First-principles data

GGA-PBEsol run on Mg3BeSe4 in P-43m finished: polycrystalline longitudinal sound velocity = 4.818 km s⁻¹, polycrystalline transverse sound velocity = 2.397 km s⁻¹, ΘD (elastic) = 279.3 K
PET-MAD-S 1.6 (machine-learned potential) run on Ra2ZnWO6 in No. 225 finished: polycrystalline longitudinal sound velocity = 4.134 km s⁻¹, polycrystalline transverse sound velocity = 2.308 km s⁻¹, ΘD (elastic) = 315.4 K
GGA-PBEsol run on Ta2MoCB2 in No. 6 finished: polycrystalline longitudinal sound velocity = 6.462 km s⁻¹, polycrystalline transverse sound velocity = 3.685 km s⁻¹, ΘD (elastic) = 541.4 K
PET-MAD-S 1.6 (machine-learned potential) run on Rb2PoCl6 in No. 225 finished: polycrystalline longitudinal sound velocity = 2.688 km s⁻¹, polycrystalline transverse sound velocity = 1.467 km s⁻¹, ΘD (elastic) = 155.3 K
PET-OMat-S (machine-learned potential) run on Cr2Pt in Fd-3m finished: polycrystalline longitudinal sound velocity = 5.071 km s⁻¹, polycrystalline transverse sound velocity = 2.558 km s⁻¹, ΘD (elastic) = 365.2 K
GGA-PBEsol run on Mn2CoB2 in No. 65 finished: polycrystalline longitudinal sound velocity = 7.751 km s⁻¹, polycrystalline transverse sound velocity = 4.602 km s⁻¹, ΘD (elastic) = 740.3 K
r²SCAN run on HfVTa4Nb4 in No. 2 finished: polycrystalline longitudinal sound velocity = 4.407 km s⁻¹, polycrystalline transverse sound velocity = 1.947 km s⁻¹, ΘD (elastic) = 249.9 K
GGA-PBEsol run on ordered CaAl2Se0.5S3.5 in No. 6 finished: polycrystalline longitudinal sound velocity = 5.329 km s⁻¹, polycrystalline transverse sound velocity = 3.046 km s⁻¹, ΘD (elastic) = 361.7 K
HISS run on ordered Ba0.5Sr0.5AuSi2P3 in No. 6 finished: polycrystalline longitudinal sound velocity = 4.013 km s⁻¹, polycrystalline transverse sound velocity = 2.206 km s⁻¹, ΘD (elastic) = 257.9 K
GGA-PBEsol run on TaPdRhAl in No. 139 finished: polycrystalline longitudinal sound velocity = 5.517 km s⁻¹, polycrystalline transverse sound velocity = 2.990 km s⁻¹, ΘD (elastic) = 407.5 K
GGA-PBEsol run on VBiTe in No. 31 (remark: not the ground state) finished: polycrystalline longitudinal sound velocity = 3.723 km s⁻¹, polycrystalline transverse sound velocity = 2.039 km s⁻¹, ΘD (elastic) = 233.3 K
PET-OMat-S (machine-learned potential) run on CrCu4In in No. 216 finished: polycrystalline longitudinal sound velocity = 4.506 km s⁻¹, polycrystalline transverse sound velocity = 2.402 km s⁻¹, ΘD (elastic) = 331.2 K
MACE-MPA-0 (machine-learned potential) run on NaPd2H in No. 227 finished: polycrystalline longitudinal sound velocity = 3.908 km s⁻¹, polycrystalline transverse sound velocity = 1.726 km s⁻¹, ΘD (elastic) = 228.3 K
PET-OMat-S (machine-learned potential) run on half-Heusler HfCoBi finished: polycrystalline longitudinal sound velocity = 4.117 km s⁻¹, polycrystalline transverse sound velocity = 2.350 km s⁻¹, ΘD (elastic) = 287.2 K
SevenNet-0 (machine-learned potential) run on Mg6SnPbNF in F-43m finished: polycrystalline longitudinal sound velocity = 4.364 km s⁻¹, polycrystalline transverse sound velocity = 2.194 km s⁻¹, ΘD (elastic) = 279.4 K
PET-OMat-S (machine-learned potential) run on IrRhCdIn in F-43m finished: polycrystalline longitudinal sound velocity = 4.325 km s⁻¹, polycrystalline transverse sound velocity = 2.218 km s⁻¹, ΘD (elastic) = 287.8 K
GGA-PBEsol run on V6Mo3ZnSn2 in No. 71 finished: polycrystalline longitudinal sound velocity = 5.410 km s⁻¹, polycrystalline transverse sound velocity = 2.293 km s⁻¹, ΘD (elastic) = 314.7 K
GGA-PBEsol run on Rb4SnPbAs4 in I222 finished: polycrystalline longitudinal sound velocity = 2.481 km s⁻¹, polycrystalline transverse sound velocity = 1.213 km s⁻¹, ΘD (elastic) = 122.1 K
GGA-PBEsol run on ordered GaAs0.75P0.25 in No. 8 finished: polycrystalline longitudinal sound velocity = 5.117 km s⁻¹, polycrystalline transverse sound velocity = 2.974 km s⁻¹, ΘD (elastic) = 350.6 K
PET-OMAD-S (machine-learned potential) run on InTe (indium monotelluride) in No. 225 finished: polycrystalline longitudinal sound velocity = 3.132 km s⁻¹, polycrystalline transverse sound velocity = 1.567 km s⁻¹, ΘD (elastic) = 170.3 K [measured: InTe (I4/mcm): Debye temperature 169 K (single crystal, calorimetric, T^3 term of the specific heat)]
r²SCAN run on ScTi in No. 51 finished: polycrystalline longitudinal sound velocity = 5.778 km s⁻¹, polycrystalline transverse sound velocity = 3.087 km s⁻¹, ΘD (elastic) = 374.0 K
GGA-PBEsol run on WVSiGe3 in Cm finished: polycrystalline longitudinal sound velocity = 6.255 km s⁻¹, polycrystalline transverse sound velocity = 3.892 km s⁻¹, ΘD (elastic) = 527.8 K
SevenNet-0 (machine-learned potential) run on VNb6In in Pm-3 finished: polycrystalline longitudinal sound velocity = 5.014 km s⁻¹, polycrystalline transverse sound velocity = 2.278 km s⁻¹, ΘD (elastic) = 290.3 K
GGA-PBEsol run on Ti3Ru2PtFe3Al3 in Imm2 finished: polycrystalline longitudinal sound velocity = 6.570 km s⁻¹, polycrystalline transverse sound velocity = 3.631 km s⁻¹, ΘD (elastic) = 512.7 K